Compound	Space group	System	experimental value	Functional	Remark	Result
Hf₆BGe₂	P31m	point defect Ta_Hf (14-fold site), on 1 of 18 sublattice sites	-	PBEsol	-	substitution energy -0.03 eV
Y₅Ru₂O₁₂	C2/m	-	-	r2SCAN	-	largest spin moment on one atom 1.520 μB
Mo₂S₃Te	C2/m	freestanding sheet, number of layers: 1	-	r2SCAN+D3(BJ)-ATM	doubtful	electron affinity 3.66 eV
Cs2TeCl4Br2	I4/mmm	(100) surface, 7.5 Å film	-	HSE06	-	ionization potential 6.82 eV
Ti₃SiO (110)	Cmcm	9.0 Å slab	-	r2SCAN	-	work function 3.66 eV
Pd₅HgSe	P4/mmm	point defect V_Hg×, pure-element reservoirs, 28-atom supercell	-	HSE06	doubtful: it includes the strain energy of another functional's geometry	formation energy 2.59 eV
ScHf₄Rh₅	P4/mmm	-	-	PET-MAD-S 1.6 (machine-learned potential)	-	formation energy -0.93 eV per atom
CdZnSe₂ (100)	Pmn2₁	8.2 Å slab	bulk CdZnSe2 (alloy, F-43m): band gap 2.1 eV (experimental value quoted from Adachi's 2009 compilation)	SCAN	-	calculated band gap 2.14 eV
ZrB2	P-3m1	Ni substituting for Zr, 1 in 18	-	PBEsol	-	substitution energy 4.89 eV
Zr₃Ti₃NbN₇	R3m	-	-	PBEsol	-	density of states within about 0.4 eV of the Fermi level 0.390 states/eV per atom
Nb₂MoAlC₂	P3m1	point defect Mo_Al× (next to 6 Al, 3 Mo and 3 Nb), pure-element reservoirs, 48-atom supercell	-	r2SCAN	doubtful	formation energy 1.38 eV
Sr₄Ca₄SiGe₃	I4mm	-	-	PBEsol	-	transverse speed of sound in a polycrystal 2.408 km/s; elastic Debye temperature 254.8 K